{"formula": "cubic GaIrNbLi", "sg": "#216", "xc": "PET-OMAD-S (machine-learned potential)", "remark": "without LO-TO splitting", "top optical phonon [cm-1]": 410}
{"formula": "In4TeS3", "sg": "C2/m", "case": "Cm order with 50% unlike pairs", "xc": "r²SCAN", "hole mass (harmonic mean over directions) [m_e]": 0.611, "energy relative to the Pm order [meV/atom]": -3.542}
{"formula": "triclinic Mo2Cu2O7", "sg": "#2", "xc": "PBEsol", "volume [Å³/atom]": 12.1}
{"formula": "tetragonal Ni3Fe4", "sg": "#139", "case": "-1.2% uniaxial strain along [001]", "xc": "PBEsol", "remark": "doubtful: the average over energy may be far from the value at the Fermi level itself, and can even change the other way", "density of states within about 0.2 eV of the Fermi level [states/eV per atom]": 0.929, "spin polarisation near the Fermi level [%]": -17.71}
{"formula": "cubic SnAgRhTi", "sg": "#216", "xc": "PBEsol", "lowest optical phonon at the zone centre (negative if imaginary) [cm⁻¹]": 101.8}
{"formula": "monoclinic C6H6IN", "sg": "#11", "xc": "r²SCAN+D4", "remark": "doubtful: it includes the strain energy of another functional's geometry", "energy of formation [eV/atom]": -0.06}
{"formula": "trigonal Rb3ClBr2", "sg": "#164", "xc": "HSE06", "energy of formation [eV/atom]": -1.98}
{"formula": "triclinic MnCuO2", "sg": "#2", "experimental value": "ordered moment 3.03 μB (triclinic low-temperature crednerite (C-1 setting), for Mn, 4 K, neutron powder diffraction)", "xc": "r²SCAN", "hole mass (harmonic mean over directions) [m_e]": 2.151, "largest spin moment on one atom [μB]": 3.700}